formula; space group; system; experiment; theory; remark; result
ScNbO4 (scandium orthoniobate); Cmmm, no. 65; +1.6% strain along [100], no Poisson relaxation; -; HLE16; -; directional harmonic mean hole mass ⟨1/mh*⟩⁻¹ 2.833 m_0
CdTiSi2O7; C2, no. 5; -; -; r2SCAN meta-GGA; -; "directional harmonic mean hole mass ⟨1/mh*⟩⁻¹ 2.446 m_0; median of the optical transition energies 8.779 eV"
LiIn2Se3I; Cm, no. 8; -; -; rSCAN; doubtful; directional harmonic mean hole mass ⟨1/mh*⟩⁻¹ 0.605 m_0
SeO2 (selenious anhydride); Pmc21, no. 26; under biaxial strain of +2% in the (010) plane; -; rev-vdW-DF2; doubtful: it relaxed to a cell whose proportions differ from the given one's by over 8%; "directional harmonic mean hole mass ⟨1/mh*⟩⁻¹ 2.595 m_0; median of the optical transition energies 6.213 eV; ΔE vs. the undeformed cell 1.801 meV atom⁻¹; mean biaxial stress (tension positive) 1.238 GPa"
GeSnSeTe; P63mc, no. 186; -; -; DFT-LDA; -; directional harmonic mean hole mass ⟨1/mh*⟩⁻¹ 0.443 m_0
CdHfSi2O7; C2, no. 5; -; -; LAK; -; "directional harmonic mean hole mass ⟨1/mh*⟩⁻¹ 2.508 m_0; median of the optical transition energies 11.57 eV"
cubic tin(IV) oxide; Pa-3, no. 205; -; -; DFT (PBEsol); doubtful; directional harmonic mean hole mass ⟨1/mh*⟩⁻¹ 2.273 m_0
FrKGaAgCl6; F-43m, no. 216; -; -; TM; doubtful; directional harmonic mean hole mass ⟨1/mh*⟩⁻¹ 0.697 m_0
Gd2CN2O2; P-3m1, no. 164; under biaxial strain of -0.75% in the (0001) plane; -; DFT (PBEsol); doubtful; directional harmonic mean hole mass ⟨1/mh*⟩⁻¹ 2.463 m_0
KYHfTiO6; F-43m, no. 216; lattice fixed to that of KLaHfTiO6; -; TASK; doubtful; directional harmonic mean hole mass ⟨1/mh*⟩⁻¹ 1.279 m_0
KTlCdSnTe4; I222, no. 23; -; -; OFR2; -; directional harmonic mean hole mass ⟨1/mh*⟩⁻¹ 0.665 m_0
rosiaite-type lead metaantimonate; -; under biaxial strain of -3% in the (0001) plane; -; LAK; -; "directional harmonic mean hole mass ⟨1/mh*⟩⁻¹ 0.660 m_0; ΔE vs. the undeformed cell 26.14 meV atom⁻¹; mean biaxial stress (tension positive) -9.147 GPa"
C4H5N2O3P; P21/c; at 2 GPa; -; HSE06+D3(BJ); doubtful; directional harmonic mean hole mass ⟨1/mh*⟩⁻¹ 2.461 m_0
ZnSb2O6 (zinc antimonate); C2/m, no. 12; -; -; DFT (PBEsol); doubtful; directional harmonic mean hole mass ⟨1/mh*⟩⁻¹ 1.448 m_0
Ga2STe2; C2/m, no. 12; shear strain of +2.4% between the [001] and [010] directions; -; rev-vdW-DF2; -; "directional harmonic mean hole mass ⟨1/mh*⟩⁻¹ 0.353 m_0; ΔE vs. the undeformed cell 0.400 meV atom⁻¹; shear stress 0.172 GPa"
Y2O2Te (yttrium oxytelluride); I4/mmm, no. 139; under biaxial strain of -1% in the (110) plane; -; EV93; -; directional harmonic mean hole mass ⟨1/mh*⟩⁻¹ 0.434 m_0
Y2GaAlN4; C2/m, no. 12; uniaxially strained by -1% along [010]; -; TASK; -; directional harmonic mean hole mass ⟨1/mh*⟩⁻¹ 0.604 m_0
BaRhO6I; P312; at 5 GPa; -; r2SCAN meta-GGA; doubtful: two programs disagree under PBEsol; directional harmonic mean hole mass ⟨1/mh*⟩⁻¹ 3.956 m_0
SnBrI; Pnma, no. 62; under biaxial strain of +1% in the (001) plane; -; DFT-LDA; -; directional harmonic mean hole mass ⟨1/mh*⟩⁻¹ 0.565 m_0
K3AsP2; C2/c, no. 15; uniaxially strained by +0.8% along [100]; -; DFT (PBEsol); doubtful; directional harmonic mean hole mass ⟨1/mh*⟩⁻¹ 2.583 m_0
WSe2 (tungsten(IV) selenide); P-6m2, no. 187; under biaxial strain of -1.5% in the (0001) plane; WSe2 (monolayer, P63/mmc): hole mass = 0.45 m_e (monolayer, temperature dependence of Shubnikov-de Haas oscillation amplitude); GFN1-xTB (tight binding); doubtful: it relaxed to a cell whose proportions differ from the given one's by over 8%; "directional harmonic mean hole mass ⟨1/mh*⟩⁻¹ 1.200 m_0; ΔE vs. the undeformed cell 5.517 meV atom⁻¹; mean biaxial stress (tension positive) -3.116 GPa"
LiAgC2N2; R-3m, no. 166; -; -; DFT (PBEsol); -; "directional harmonic mean hole mass ⟨1/mh*⟩⁻¹ 1.786 m_0; GH 9.62 GPa; Young's modulus E in the Hill approximation 26.33 GPa; elastic modulus C11 38.34 GPa; elastic modulus C12 13.75 GPa"
InAl2P2Sb; Cm, no. 8; -; -; DFT (PBEsol); doubtful; directional harmonic mean hole mass ⟨1/mh*⟩⁻¹ 0.214 m_0
CuGaSnSe4; I-4, no. 82; -; -; r2SCAN meta-GGA; -; directional harmonic mean hole mass ⟨1/mh*⟩⁻¹ 0.406 m_0